Computed values

According to DFT (PBEsol), Br1 K1 O3 in R3m has a cell parameter a of 5.927 Å, a unit cell dimension c of 8.209 Å, a theoretical density of 3.331 g/cm³ and an average nearest-neighbor distance of 1.915 Å. Experiment gives it a = 6.01, c = 8.162 Å (295 K, powder X-ray diffraction) and a density of 3270 kg/m³ (291 K).
According to DFT (PBEsol), layered LiRhO2 (-3% biaxial strain parallel to (0001)) has a cell parameter a of 2.959 Å, a unit cell dimension c of 14.32 Å, a theoretical density of 6.508 g/cm³, an average nearest-neighbor distance of 2.063 Å, a shortest O nearest-neighbour distance of 2.041 Å and a maximum first-shell bond length around oxygen of 2.128 Å. In experiments on unstrained LiRhO2 (CsCl2I type, R-3m), a = 3.02, c = 14.3 Å.